Calculated properties

Calculations on SnFe₄Ti₂C [P4/mmm] with PBEsol yield an a-axis length of 3.975 Å, a unit-cell edge length c of 5.796 Å, a ρ of 8.157 g/cm^3 and an average nearest-neighbor distance of 2.418 Å.

With PBEsol, we obtain for Na₂SiO₃ [Cmc2₁] ((010) plane strained biaxially by -1.2%) an a-axis length of 10.42 Å, a b lattice parameter of 6.158 Å, a unit-cell edge length c of 4.761 Å, a ρ of 2.653 g/cm^3, an average nearest-neighbor distance of 1.843 Å and a minimum first-shell distance around Si of 1.610 Å. Experimentally, Na2SiO3 (Cmc21) has a = 10.43, b = 6.02, c = 4.81 Å (diffraction, on the paper's own axes). Experimentally, unstrained Na2SiO3 (Cmc21) has a density of 2.61 g/cm³ (298 K).

With PBEsol, we obtain for AlGa₃N₄ [Cm] (under uniaxial strain of +1.2% in the [001] direction) an a-axis length of 11.66 Å, a b lattice parameter of 3.153 Å, a unit-cell edge length c of 5.542 Å, a ρ of 5.412 g/cm^3, an average nearest-neighbor distance of 1.924 Å and a minimum first-shell distance around N of 1.906 Å.

Calculations on wurtzite SiGe with PBEsol yield an a-axis length of 3.899 Å, a unit-cell edge length c of 6.439 Å, a ρ of 3.946 g/cm^3, an average nearest-neighbor distance of 2.392 Å and a shortest distance between silicon and a neighbouring atom of 2.392 Å.

Calculations on InScZnO4 [R3m] (+1.5% uniaxial strain along [1-100]) with PBEsol yield an a-axis length of 3.431 Å, a unit-cell edge length c of 26.35 Å, a ρ of 5.423 g/cm^3, an average nearest-neighbor distance of 2.030 Å, a minimum first-shell distance around Zn of 1.970 Å and a d_max from Zn to its first coordination shell of 2.043 Å.

With PBEsol, we obtain for Ga2AlN3 [Cmc21] (-2.4% biaxial strain in the (001) plane) an a-axis length of 3.082 Å, a b lattice parameter of 16.00 Å, a unit-cell edge length c of 5.188 Å, a ρ of 5.411 g/cm^3, an average nearest-neighbor distance of 1.885 Å and a minimum first-shell distance around Al of 1.860 Å.

Calculations on Ti₄CaS₈ [R3̄m] (under uniaxial strain of +1% in the [112̄0] direction) with PBE yield an a-axis length of 6.866 Å, a unit-cell edge length c of 20.34 Å, a ρ of 2.910 g/cm^3, an average nearest-neighbor distance of 2.464 Å, a minimum first-shell distance around Ca of 2.796 Å and a d_max from Ca to its first coordination shell of 2.798 Å.

With PBE, we obtain for W₃TaSi₈ [I4/mmm] (under uniaxial strain of +3% in the [001] direction) an a-axis length of 4.558 Å, a unit-cell edge length c of 16.38 Å, a ρ of 9.341 g/cm^3, an average nearest-neighbor distance of 2.653 Å, a minimum first-shell distance around Ta of 2.659 Å and a d_max from Ta to its first coordination shell of 2.744 Å.

With r2SCAN, we obtain for Cs4Au6S5 [P31m] (at 2 GPa) an a-axis length of 10.17 Å, a unit-cell edge length c of 5.018 Å, a ρ of 6.927 g/cm^3, an average nearest-neighbor distance of 2.612 Å, a minimum first-shell distance around Au of 2.309 Å and a d_max from Au to its first coordination shell of 2.313 Å. As measured, Cs4Au6S5 (P31m) at ambient pressure has a = 10.243, c = 5.29 Å (diffraction).

Calculations on NiPdPtFe [Pmmm] ((010) plane strained biaxially by +0.75%) with PBEsol yield an a-axis length of 3.647 Å, a b lattice parameter of 3.754 Å, a unit-cell edge length c of 3.835 Å, a ρ of 13.16 g/cm^3, an average nearest-neighbor distance of 2.617 Å and a minimum first-shell distance around Fe of 2.617 Å.

Calculations on Al₃Ti₂C₄ [P6₃/mmc] ((112̄0) plane strained biaxially by -0.5%) with PBE yield an a-axis length of 3.245 Å, a unit-cell edge length c of 21.23 Å, a ρ of 3.840 g/cm^3, an average nearest-neighbor distance of 2.041 Å, a minimum first-shell distance around Al of 1.877 Å and a d_max from Al to its first coordination shell of 2.035 Å.

With PBEsol, we obtain for B₃N₂P [Cm] (under uniaxial strain of -2.4% in the [010] direction) an a-axis length of 10.20 Å, a b lattice parameter of 2.695 Å, a unit-cell edge length c of 6.783 Å, a ρ of 3.388 g/cm^3, an average nearest-neighbor distance of 1.628 Å and a minimum first-shell distance around B of 1.548 Å.

With PBEsol, we obtain for Bi2WO6 [Aea2] (-1.6% uniaxial strain along [001]) an a-axis length of 5.491 Å, a b lattice parameter of 16.52 Å, a unit-cell edge length c of 5.388 Å, a ρ of 9.484 g/cm^3, an average nearest-neighbor distance of 2.000 Å and a minimum first-shell distance around W of 1.805 Å. When Bi2WO6 (Aea2) is measured, a = 5.461 Å (nanostructure, powder XRD, on the paper's own axes). When unstrained Bi2WO6 (Pca21) is measured, the density is 9.5 g/cm³.

Calculations on CrN [I4/mmm] ((001) plane strained biaxially by -1%) with PBEsol yield an a-axis length of 2.855 Å, a unit-cell edge length c of 4.071 Å, a ρ of 6.604 g/cm^3, an average nearest-neighbor distance of 2.019 Å, a minimum first-shell distance around Cr of 2.019 Å and a d_max from Cr to its first coordination shell of 2.035 Å. In experiments on unstrained CrN (B1, Fm-3m), the density is 6.1 g/cm³ (X-ray density).

With r2SCAN, we obtain for Hf2ZrRuN4 [Pmmm] (-0.8% biaxial strain in the (001) plane) an a-axis length of 3.186 Å, a b lattice parameter of 4.499 Å, a unit-cell edge length c of 6.231 Å, a ρ of 11.25 g/cm^3, an average nearest-neighbor distance of 2.210 Å and a minimum first-shell distance around Zr of 2.247 Å.

Calculations on MgCuZn [Imma] (+2% uniaxial strain along [100]) with PBEsol yield an a-axis length of 5.094 Å, a b lattice parameter of 5.036 Å, a unit-cell edge length c of 6.974 Å, a ρ of 5.690 g/cm^3, an average nearest-neighbor distance of 2.624 Å and a minimum first-shell distance around Mg of 2.874 Å.

With PBE, we obtain for Ti₂Hf₂C₃N [R3̄m] an a-axis length of 3.178 Å, a unit-cell edge length c of 30.79 Å, a ρ of 9.302 g/cm^3, an average nearest-neighbor distance of 2.222 Å, a minimum first-shell distance around Hf of 2.225 Å and a d_max from Hf to its first coordination shell of 2.305 Å.

With r2SCAN, we obtain for PbMg₂ [Fm3̄m] an a-axis length of 6.823 Å, a ρ of 5.349 g/cm^3 and an average nearest-neighbor distance of 2.954 Å. In experiments on it, a = 6.81 Å (anti-fluorite, 298 K) and the density is 5.1 g/cm³ (antifluorite).

Calculations on Hf₂S₂TeSe [P3m1] with PBE+D3(BJ) yield an a-axis length of 3.690 Å, a unit-cell edge length c of 48.72 Å, a ρ of 7.257 g/cm^3, an average nearest-neighbor distance of 2.613 Å, a minimum first-shell distance around Se of 2.673 Å and a d_max from Se to its first coordination shell of 2.677 Å.

Calculations on Mg3SSeTe [P3m1] with PBE yield an a-axis length of 4.277 Å, a unit-cell edge length c of 10.55 Å, a ρ of 3.096 g/cm^3, an average nearest-neighbor distance of 2.567 Å, a minimum first-shell distance around Te of 2.731 Å and a d_max from Te to its first coordination shell of 2.805 Å.

With PBEsol, we obtain for Ni₈CoFe₃ [Pmmm] an a-axis length of 3.472 Å, a b lattice parameter of 3.512 Å, a unit-cell edge length c of 10.40 Å, a ρ of 9.111 g/cm^3, an average nearest-neighbor distance of 2.449 Å and a minimum first-shell distance around Fe of 2.438 Å.

Calculations on Mn₃MoGe₄ [R3] with PBEsol yield an a-axis length of 6.744 Å, a unit-cell edge length c of 8.285 Å, a ρ of 8.416 g/cm^3 and an average nearest-neighbor distance of 2.421 Å.

With PBEsol, we obtain for Ti₃WO₈ [P2/m] an a-axis length of 4.675 Å, a b lattice parameter of 2.904 Å, a unit-cell edge length c of 9.340 Å, a ρ of 5.965 g/cm^3, an average nearest-neighbor distance of 1.940 Å and a cell angle beta (conventional cell) of 90.90 deg.

Calculations on Zn₂CdMgO₄ [P3m1] ((0001) plane strained biaxially by -2.25%) with PBEsol yield an a-axis length of 3.241 Å, a unit-cell edge length c of 11.05 Å, a ρ of 5.473 g/cm^3, an average nearest-neighbor distance of 1.980 Å, a minimum first-shell distance around Mg of 1.964 Å and a d_max from Mg to its first coordination shell of 1.971 Å.

With PBEsol, we obtain for AgAsO2 [C2] (+1% uniaxial strain along [001]) an a-axis length of 9.264 Å, a b lattice parameter of 4.440 Å, a unit-cell edge length c of 6.763 Å, a ρ of 5.477 g/cm^3, an average nearest-neighbor distance of 1.898 Å and a minimum first-shell distance around Ag of 2.292 Å.

Calculations on Ni₂SnP₂ [Cmcm] with PBE yield an a-axis length of 3.323 Å, a b lattice parameter of 11.07 Å and a unit-cell edge length c of 9.109 Å.

Calculations on a sheet of MoSeTe with PBE yield an a-axis length of 3.431 Å, an average nearest-neighbor distance of 2.611 Å, a thickness between the outermost atoms of 3.478 Å, a minimum first-shell distance around Te of 2.718 Å and a d_max from Te to its first coordination shell of 2.718 Å.

With r2SCAN, we obtain for W₂CdMgO₈ [P2] (under uniaxial strain of +2.4% in the [001] direction) an a-axis length of 4.821 Å, a b lattice parameter of 5.764 Å, a unit-cell edge length c of 5.152 Å, a ρ of 7.338 g/cm^3, an average nearest-neighbor distance of 1.902 Å and a mean transverse normal strain of -0.794 %.

With r2SCAN, we obtain for Nb₂LiKO₆ [R3m] an a-axis length of 5.759 Å, a ρ of 3.500 g/cm^3 and an average nearest-neighbor distance of 1.926 Å.

With PBE, we obtain for ilmenite AgSbO₃ [R3̄] an a-axis length of 5.434 Å, a unit-cell edge length c of 16.98 Å, a ρ of 6.371 g/cm^3 and an average nearest-neighbor distance of 2.104 Å. In the lab, it shows a = 5.327 Å (powder, X-ray diffraction).

Calculations on a sheet of Fe₂STe with PBEsol (remark: doubtful: a missing or small moment may come from starting with too little spin, or none) yield an a-axis length of 3.655 Å, a b lattice parameter of 7.250 Å, an average nearest-neighbor distance of 2.201 Å and a thickness between the outermost atoms of 3.239 Å.

With PBE, we obtain for V₂CdO₆ [Fm3̄m] (external pressure of 10 GPa) an a-axis length of 7.373 Å, a ρ of 5.142 g/cm^3, an average nearest-neighbor distance of 1.928 Å, a minimum first-shell distance around V of 1.843 Å, a d_max from V to its first coordination shell of 1.843 Å and a volumetric strain of -4.610 %. Measurements on V2CdO6 (C2/m) at ambient pressure find a density of 4280 kg/m³, or 4.28 g/cm³.